First-principles data

CaCo2P2(100) slab in P4/nmm, film thickness 15.4 Å
functional: BEEF-vdW
density of states within about 0.2 eV of the Fermi level: 0.629 states/eV per atom

Sc4Ir2Si(0001) slab in R-3m, film thickness 14.6 Å
functional: vdW-DF-cx
density of states within about 0.2 eV of the Fermi level: 0.561 states/eV per atom

Ta7In in Cmmm
functional: HSE06
bulk modulus: 184 GPa

Ga5AlAs5Sb in Pm, neutral Ga vacancy defect (VGa) (site 4 of 5), vs. pure elements, 24 atoms/cell
functional: PBEsol
remark: doubtful
formation energy: 2.02 eV

LiCl in F-43m
functional: PBEsol
volume: 20.1 Å³ per atom
lab value: LiCl (Fm-3m): volume 17.00 Å³/atom (diffraction)

Pd7PtSn in Fmm2
functional: optPBE-vdW
density of states within about 0.4 eV of the Fermi level: 1.082 states/eV per atom
energy of mixing from Pd8Sn and Pt8Sn in the I4/mmm structure: -1.907 meV/atom

Pt10NiPd in Cm
functional: PBEsol
Poisson's ratio (Hill average): 0.387
longitudinal speed of sound in a polycrystal: 4.240 km/s
transverse speed of sound in a polycrystal: 1.819 km/s
elastic Debye temperature: 249.4 K

Sc2PdCu(110) slab in P4/mmm, film thickness 6.9 Å
functional: PBEsol
work function: 3.53 eV

Ga2AlPAs2 in P3m1, neutral As vacancy (site 3 of 4), 48-atom cell, from the pure elements
functional: r²SCAN+rVV10
remark: doubtful: it includes the strain energy of another functional's geometry
formation energy: 4.34 eV

SnPtS3Se in C2/m, neutral Pt-on-Sn antisite (PtSn) (next to 4 S and 2 Se), vs. pure elements, 48 atoms/cell
functional: PBEsol
formation energy: -0.09 eV

Sc5RuPd4(110) slab in P4/mmm, film thickness 6.9 Å
functional: r²SCAN+SOC
remark: doubtful
density of states within about 0.2 eV of the Fermi level: 0.718 states/eV per atom

WMo6 in I4/mmm
functional: PBEsol
lowest optical phonon at the zone centre (negative if imaginary): 87.86 cm⁻¹

AlSnO3 in P-31m, (11-20) surface, 7.5 Å film
functional: vdW-DF3-opt2
remark: doubtful: a missing or small moment may come from starting with too little spin, or none
calculated band gap: 0.00 eV

Ti2Pd3Te8Se2 in P3m1, Zr substituting for Ti (next to 3 Se and 3 Te), 1 in 6
functional: r²SCAN+SOC
density of states within about 0.4 eV of the Fermi level: 0.545 states/eV per atom

Ca2Zn3Ga4Si in C222, Ga-site In (InGa) (site 2 of 3), site fraction 1/12
functional: r2SCAN
density of states within about 0.4 eV of the Fermi level: 0.232 states/eV per atom

CoPt6Ni5 in Cmmm
functional: PET-OMat-S (machine-learned potential)
shear modulus (Hill average): 88.07 GPa
Young's modulus (Hill average): 231.2 GPa
Poisson's ratio (Hill average): 0.313
longitudinal speed of sound in a polycrystal: 4.523 km/s
transverse speed of sound in a polycrystal: 2.361 km/s
elastic Debye temperature: 331.6 K